Calculated properties

formula  symmetry  system  experimental value  theory  result
Co2PtPd5  P4/mmm  -  -  GGA-PBEsol  magnetic moment per atom 0.74 μB per atom
MgZnO2  No. 160  +2% (0001) biaxial strain  MgZnO2 (alloy, P63mc): band gap 4.5 eV (film)  HSE06@PBE  calculated Eg (direct) 3.263 eV
NbS2I2  -  ultrathin sheet  -  PET-MAD-S 1.6 (machine-learned potential)  mean in-plane stiffness (2D Young's modulus) 37.21 N/m
GaAl6P7  No. 119  -  -  GGA-PBEsol  density ρ 2.605 g/cc; mean NN distance 2.367 Å; lattice parameter a 3.867 Å; c-axis lattice parameter 38.24 Å; average nearest-neighbor distance at the 4-coordinate P site 2.367 Å
NiZnCr3O8  No. 36  -  -  PBE+U  volume 10.8 Å3/atom
TiSiC2  No. 160  -  -  SevenNet-0 (machine-learned potential)  elastic tensor component C44 51.97 GPa; Hill-averaged Poisson ratio 0.340; speed of sound (longitudinal, polycrystalline) 8.921 km s⁻¹; isotropic aggregate VS 4.396 km s⁻¹; Debye characteristic temperature from elastic data 647.0 K
CuAlC2O6  R-3  -  -  r2SCAN meta-GGA  electron effective mass 1.18 m0
HfMo3N4  No. 164  -3% (0001) biaxial strain  -  r2SCAN meta-GGA  electronic density of states near the Fermi level (within about 0.2 eV) 0.336 states/eV per atom; energy relative to the unstrained structure 37.19 meV atom⁻¹; average in-plane stress (σxx + σyy)/2 (tensile > 0) -20.40 GPa